Calculated properties

compound	space group	case	functional	Drude plasma frequency [eV]	measured
ordered Ba₀.₅Sr₀.₅Al₂	F4̄3m	wavelength: 633, thickness: 10	PBE, from the optical spectrum	4.69	-
NiBeSi	F4̄3m	-	r2SCAN, from the optical spectrum	8.75	-
LiIrSb	F4̄3m	wavelength: 633, thickness: 10	PBEsol, from the optical spectrum	6.58	-
CuS	F4̄3m	-	r2SCAN, from the optical spectrum	5.86	CuS (P63/mmc): plasma energy 4.02 eV (nanostructure, Drude fit)